Computed values

formula & space group & system & functional & remark & result & experiment \\
\hline
tungsten(VI) sulfide & P6/mmm & at 2 GPa & PBEsol & - & (V − V_0)/V_0 -2.470 % & - \\
CoTiPSb & P3m1 & at 2 GPa & rSCAN & - & mean density of states in a window of roughly ±0.2 eV centred on E_F 0.773 states/eV per atom; average v_F 2.756 10⁵ m/s & - \\
Zn2SiO4 & I-42m & - & PET-OMat-S (machine-learned potential) & without LO-TO splitting & maximum zone-center phonon frequency (no LO-TO splitting) 868 cm⁻¹ & - \\
LaYAl2O6 & I-42m & +1% biaxial strain in the (100) plane & PBEsol & - & electron effective mass 0.64 m_0 & - \\
ZrCuSi2 & P4/nmm & -1% biaxial strain in the (001) plane & AM05 & - & mean density of states in a window of roughly ±0.2 eV centred on E_F 0.396 states/eV per atom; E(ε) − E(0) 2.510 meV/atom; average in-plane stress (σ_xx + σ_yy)/2 (tensile > 0) -2.618 GPa & - \\
RuPdSi4 & P4/mmm & - & PBEsol & - & mean density of states in a window of roughly ±0.2 eV centred on E_F 0.366 states/eV per atom & - \\
HfZrSnGeO8 & Pm & - & GW (G0W0@PBEsol) & - & calculated bandgap energy 3.81 eV & - \\
Pb3HfSn2O9 & Cmmm & at 6 GPa & PBEsol & - & lattice constant a 5.708 Å; b-axis lattice constant 17.14 Å; unit-cell edge length c 4.056 Å; calculated density 9.889 g/cm³; ⟨d_NN⟩ 2.160 Å; mean bond length between the Sn site and its 6 nearest neighbours 2.017 Å & - \\
Hg2SSe & R-3m & - & PBEsol & - & cell volume per atom 21.7 Å^3/atom & - \\
half-Heusler VNiAs & - & - & PBEsol & - & total magnetic moment per atom 0.63 μ_B/atom & - \\
2H-tungsten(IV) selenide & - & -3.6% biaxial strain in the (0001) plane & LDA & - & cell volume per atom 18.4 Å^3/atom & unstrained WSe2 (P63/mmc): volume = 20.15 Å³/atom (diffraction) \\
LaPb3 & Pm-3m & - & SCAN & - & cell volume per atom 29.7 Å^3/atom & volume = 30.16 Å³/atom (diffraction) \\
dhcp metallic silver & - & - & PBE & doubtful & average v_F 13.53 10⁵ m/s & - \\
La2CrFeO6 & Fm-3m & - & PBE & not the ground state & cell volume per atom 12.1 Å^3/atom & - \\
Pt2Ge & P63/mmc & - & LAK & - & mean density of states in a window of roughly ±0.2 eV centred on E_F 0.455 states/eV per atom & - \\
GdLaAg4Sn4 & P4mm & +2% biaxial strain in the (110) plane, other dimensions held & PBEsol & - & ⟨d_NN⟩ 2.855 Å; minimum distance from Ag to its nearest neighbors 2.639 Å; largest Ag–ligand distance in the first coordination shell 2.845 Å & - \\